Simulation summary

Task: estimate the HISS result for O substituting for Br (site 2 of 2) in RbK2SbBr6 (R3) (1 in 18).
Answer: calculated maximum bandgap in the neighbourhood of the Fermi energy 2.725 eV, calculated HOMO-LUMO gap 1.203 eV, net μ_spin per cell 1 μ_B and largest single-site spin moment (m_max) 0.193 μ_B

Q: What does hybrid DFT (HSE06) give for Na2PbI4 (Cmmm)?
A: The calculated maximum bandgap in the neighbourhood of the Fermi energy is 3.600 eV and the calculated HOMO-LUMO gap is 3.600 eV.

Q: What does r2SCAN+D3(BJ) give for the Nb_{Zr} defect in K2Li2ZrTe4 (C222) (1 out of 4)?
A: The calculated maximum bandgap in the neighbourhood of the Fermi energy is 0.815 eV and the calculated HOMO-LUMO gap is 0.544 eV.

Q: What does hybrid DFT (HSE06) give for TaNb3O10 (P1)?
A: The calculated maximum bandgap in the neighbourhood of the Fermi energy is 3.690 eV and the calculated HOMO-LUMO gap is 3.690 eV.

Q: What does HSE06+D3(BJ) give for a neutral S interstitial in HfSnPt2S8 (P1) (24-atom cell)?
A: The calculated maximum bandgap in the neighbourhood of the Fermi energy is 1.536 eV and the calculated HOMO-LUMO gap is 1.536 eV.

Task: estimate the AM05 result for the I_{Te} defect (site 2 of 3) in ordered Mg0.5Cd0.5Se0.25Te0.75 (C2) (1 out of 12).
Answer: calculated maximum bandgap in the neighbourhood of the Fermi energy 1.242 eV and calculated HOMO-LUMO gap 0.000 eV

Q: What does hybrid DFT (HSE06) give for InGa3Al2N6 (C222)?
A: The calculated maximum bandgap in the neighbourhood of the Fermi energy is 3.060 eV and the calculated HOMO-LUMO gap is 3.060 eV.

Q: What does mTASK give for Ga2Al4P3Sb3 (P-4m2)?
A: The calculated maximum bandgap in the neighbourhood of the Fermi energy is 1.525 eV and the calculated HOMO-LUMO gap is 1.525 eV.

Q: What does hybrid DFT (HSE06) give for the Ga_{Sn} defect in HfSn3S7Se (R3m) (1 out of 12)?
A: The calculated maximum bandgap in the neighbourhood of the Fermi energy is 1.357 eV and the calculated HOMO-LUMO gap is 0.000 eV.

Task: estimate the PBEsol+U result for the Co_{Zn} defect in zincblende ZnS (x_Co = 25%).
Answer: calculated maximum bandgap in the neighbourhood of the Fermi energy 1.321 eV and calculated HOMO-LUMO gap 1.321 eV
Experiment gives undoped ZnS (F-43m) a band gap of 3.7 eV (295 K, optical transmission).

Q: What does hybrid DFT (HSE06) give for cubic SrTiO3?
A: The calculated maximum bandgap in the neighbourhood of the Fermi energy is 3.241 eV and the calculated HOMO-LUMO gap is 3.241 eV.
Experimentally, it has a band gap of 3.2 eV (298 K).

Q: What does M06-SX give for Ge substituting for Re in ReSTe (F-43m) (1 in 16)?
A: The calculated maximum bandgap in the neighbourhood of the Fermi energy is 0.308 eV, the net μ_spin per cell is 1 μ_B and the largest single-site spin moment (m_max) is 0.574 μ_B.

Q: What does mTASK give for a freestanding sheet of SiTe?
A: The calculated maximum bandgap in the neighbourhood of the Fermi energy is 1.511 eV and the calculated HOMO-LUMO gap is 1.511 eV.

Task: estimate the AM05+U result for Mg2CoWO6 (R3).
Answer: calculated maximum bandgap in the neighbourhood of the Fermi energy 2.195 eV and calculated HOMO-LUMO gap 2.195 eV

Task: estimate the DFT-LDA result for BiSBr (P21/m).
Answer: calculated maximum bandgap in the neighbourhood of the Fermi energy 1.203 eV and calculated HOMO-LUMO gap 1.203 eV
When BiSBr (Pnma) is measured, the band gap is 1.95 eV (experimental value quoted from Springer Materials).

Q: What does hybrid DFT (HSE06) give for Ag2In2GeSe6 (Cc)?
A: The calculated maximum bandgap in the neighbourhood of the Fermi energy is 1.497 eV and the calculated HOMO-LUMO gap is 1.497 eV.
Experimentally, it has a band gap of 1.62 eV (100 K, optical absorption edge).

Task: estimate the DFT (PBEsol) result for the Li_{i}^0 defect in LaY3O6 (R3) (30-site supercell).
Answer: calculated maximum bandgap in the neighbourhood of the Fermi energy 3.592 eV and calculated HOMO-LUMO gap 0.381 eV

Q: What does DFT (PBEsol) give for the V_{Cs}^0 defect in CsMg4Bi3 (P4/mmm) (32-site supercell)?
A: The calculated maximum bandgap in the neighbourhood of the Fermi energy is 0.591 eV and the calculated HOMO-LUMO gap is 0.000 eV.

Task: estimate the DD-r2SCANH result for the V_{Ir}^0 defect in Fr3IrF6 (Fm-3m) (40-site supercell) (remark: doubtful).
Answer: calculated maximum bandgap in the neighbourhood of the Fermi energy 4.443 eV and calculated HOMO-LUMO gap 4.443 eV

Q: What does hybrid DFT (HSE06) give for the O_{i}^0 defect in Rb4MnBr6 (R-3c) (44-site supercell)?
A: The calculated maximum bandgap in the neighbourhood of the Fermi energy is 4.007 eV, the calculated HOMO-LUMO gap is 4.007 eV, the net μ_spin per cell is 20 μ_B and the largest single-site spin moment (m_max) is 4.689 μ_B.

Q: What does DD-RSH-CAM give for In3Al3PAs5 (P1)?
A: The calculated maximum bandgap in the neighbourhood of the Fermi energy is 1.631 eV and the calculated HOMO-LUMO gap is 1.631 eV.

Task: estimate the DFT (r2SCAN) result for the Se_{Sb} defect in Cs2LiSb (Cmcm) (1 out of 8).
Answer: calculated maximum bandgap in the neighbourhood of the Fermi energy 1.185 eV and calculated HOMO-LUMO gap 0.000 eV

Q: What does hybrid DFT (HSE06) give for Sr3Sn2O7 (Cmcm)?
A: The calculated maximum bandgap in the neighbourhood of the Fermi energy is 4.103 eV and the calculated HOMO-LUMO gap is 4.103 eV.

Task: estimate the hybrid DFT (HSE06) result for the Si_{i}^0 defect in In2SiO5 (P-1) (32-site supercell).
Answer: calculated maximum bandgap in the neighbourhood of the Fermi energy 1.827 eV and calculated HOMO-LUMO gap 1.827 eV